Q: What does vdW-DF-C09 give for a sheet of 1T-VTe2 (P-3m1) (2 layers)?
A: The WF is 4.8 eV.
In the lab, VTe2 (P-3m1) shows a work function of 4.7 eV (film, 1 layer, (001) face, 300 K, synchrotron photoemission).

Task: estimate the vdW-DF-cx result for a (100)-oriented tetragonal PtPdSi surface (#119) (8.1 Å film).
Answer: WF 5.0 eV

Task: estimate the PBE+D3(BJ) result for a 2D form of 2H-tantalum(IV) sulfide (2 layers).
Answer: WF 6.0 eV
In the lab, TaS2 (P63/mmc) shows a work function of 5.6 eV.

Task: estimate the r2SCAN result for a (0001)-oriented hexagonal silver arsenide surface (#194) (7.2 Å film).
Answer: WF 4.7 eV

Task: estimate the PBE result for the (11-20) surface of Ti2AlN (P63/mmc) (4.5 Å film).
Answer: WF 3.7 eV

Q: What does optB88-vdW give for a (0001)-oriented hcp metallic lead surface (#194) (8.7 Å film)?
A: The WF is 4.0 eV.
In the lab, Pb (Fm-3m) shows a work function of 4.14 eV (photoelectric).

Task: estimate the PBE result for a (110) slab of molybdenum (about 9 Å thick, with Ag for the outermost Mo).
Answer: WF 4.5 eV

Q: What does PBEsol give for a (100)-oriented monoclinic Nb2WMo2 surface (#12) (19.5 Å film)?
A: The WF is 3.8 eV.

Q: What does PBEsol give for the (001) surface of GaAl2As3 (Immm) (22.4 Å film)?
A: The WF is 4.7 eV.

Q: What does r2SCAN give for the (11-20) surface of PrHg2 (P6/mmm) (5.1 Å film) (remark: not the ground state)?
A: The WF is 3.6 eV.

Task: estimate the r2SCAN result for a (100)-oriented orthorhombic Co2NiSi6 surface (#71) (3.8 Å film).
Answer: WF 4.8 eV

Task: estimate the LDA result for P substituting for S (3-fold site) in a sheet of Bi4S3Te3 (1 in 6) (remark: doubtful).
Answer: WF 5.9 eV